Simulation summary

When AlB6N4P3 in R3m, No. 160 (-1.5% equibiaxial strain in (0001)) is calculated with SCAN, the density of states within about 0.4 eV of the Fermi level is 0.038 states/eV per atom.
We ran PET-OMat-S (machine-learned potential) on Al3BN2Sb2 in Cm, No. 8 and found that its bulk modulus is 89 GPa.
When Ca2ThS4 in Cmmm, No. 65 (-1.5% strain applied along the [001] axis) is calculated with DFT-r2SCAN, the lattice constant a is 8.069 Å, the lattice constant b is 11.63 Å, the lattice constant c is 4.078 Å, the density is 3.824 g/cm³, the mean distance to the nearest neighbour is 2.805 Å and the shortest distance from Th to its first shell of neighbours is 2.775 Å.
When MoP in I4_1md, No. 109 is calculated with DFT-HSE06, the calculated band gap is 0.00 eV. When MoP (P-6m2) is measured, the band gap is 0 eV (a metal, no gap).
We ran DFT-PBEsol on SnTiSiGeO7 in P1, No. 1 and found that its transverse speed of sound in a polycrystal is 3.482 km/s and its elastic Debye temperature is 501.8 K.
We ran HISS on FeIr2Rh in I-4m2, No. 119 (under an applied pressure of 2 GPa) and found that its density of states within about 0.2 eV of the Fermi level is 0.400 states/eV per atom, its spin polarisation near the Fermi level is 7.67 % and its largest spin moment on one atom is 3.668 μB.
We ran MS2 on Ru2Co3Ag in P4/mmm, No. 123 and found that its spin polarisation near the Fermi level is -17.10 % and its largest spin moment on one atom is 1.767 μB.
We ran HSE12 on BSi2P in I-42d, No. 122 and found that its calculated band gap is 1.17 eV.
When CsRbK2MgAs2 in R3m is calculated with DFT-PBEsol, the calculated smallest direct gap is 0.541 eV.
We ran DFT-r2SCAN on NaYOsH6 in F-43m (at 4 GPa) and found that its lowest optical phonon at the zone centre (negative if imaginary) is 170.0 cm⁻¹, its mean electronic relative permittivity is 4.912, its long-wavelength refractive index (mean over directions) is 2.216 and its birefringence (extraordinary less ordinary index) is 0.000.
When CaCu2SiS4 in I-42m is calculated with DFT-PBEsol, the static dielectric constant is 10.7.
We ran MN15-L on FeTaO4 in I-4m2 and found that its net magnetic moment is 0.00 μB/atom.